Computed values

Crystal, Space group, Case, lab value, Method, Result
AuBiS₂, R3̄m, -0.75% biaxial strain in the (0001) plane, -, GW (G0W0@HSE06), calculated band gap 1.47 eV
TiRuCoP₂, I4̄m2, on the lattice of ScRuCoP2, -, DFT (PBEsol), "density of states within about 0.2 eV of the Fermi level 0.627 states/eV per atom; Drude plasma energy (mean over directions) 3.915 eV; Drude plasma energy (in the basal plane) 3.367 eV; Drude plasma energy (along c) 4.827 eV; resistivity times mean free path, ρλ (mean over directions) 12.53 10⁻¹⁶ Ω m²; resistivity times mean free path, ρλ (in the basal plane) 15.77 10⁻¹⁶ Ω m²"
cubic BaFeO3, Pm-3m, at 6 GPa, "BaFeO3 (cubic perovskite, Pm-3m) at ambient pressure: saturation moment per atom 0.7 μB (powder, in a saturating field, magnetisation)", DFT (PBEsol), magnetic moment 0.69 μB per atom
Zn₃Se₂Te, Pmm2, -, -, DFT (PBEsol), lowest optical phonon at the zone centre (negative if imaginary) 40.73 cm⁻¹
Cd₄S₃Te, P4̄m2, -, -, DFT (r2SCAN), electron effective mass 0.13 electron masses
Cd₂HgZnSe₃S, Pmm2, +1.2% biaxial strain in the (001) plane, -, Stillinger-Weber (force field), lowest optical phonon at the zone centre (negative if imaginary) 63.35 cm⁻¹
GeTiO₄, Cmmm, on the lattice of GeSiO4, -, CAM-B3LYP, calculated smallest direct gap 6.475 eV
BeO, I4/m, +4.5% biaxial strain in the (001) plane, unstrained BeO (P63mc): volume 6.90 Å³/atom (diffraction), PET-MAD-S 1.6+D3(BJ) (machine-learned potential), volume 8.4 Å³ per atom
Ta₄FeCo, I422, -, -, PET-OMat-S (machine-learned potential), volume 15.7 Å³ per atom
Pd₂AsTe, P6̄m2, -, -, hybrid DFT (HSE06), calculated band gap 0.00 eV
InTi2C, R3m, -, -, PET-OMat-S (machine-learned potential), volume 15.2 Å³ per atom
pyrochlore Lu₂Ti₂O₇, -, +0.5% biaxial strain in the (001) plane, -, DD-RSH-CAM+SOC, calculated smallest direct gap 5.467 eV